At the LDA level, Mo3Cu (space group Cmmm) shows a V/N of 14 Å³/atom.
At the optB86b-vdW level, CaCdSi (space group P63/mmc) shows a V/N of 23 Å³/atom.
Experimentally, BaZrO3 (Pm-3m) has a volume of 14.73 Å³/atom (diffraction). At the GGA-PBEsol level, cubic perovskite barium zirconate shows a V/N of 15 Å³/atom.
At the HSE06 level, ScZn2 (space group P-3m1) shows a V/N of 17 Å³/atom.